Compound & Space group & experimental value & Method & Atomic volume [Å^3/atom] \\
\hline
LiAlO2 & Pna21 & LiAlO2 (P41212): volume 10.43 Å³/atom (345 K, diffraction) & DFT-HSE06 & 10.1 \\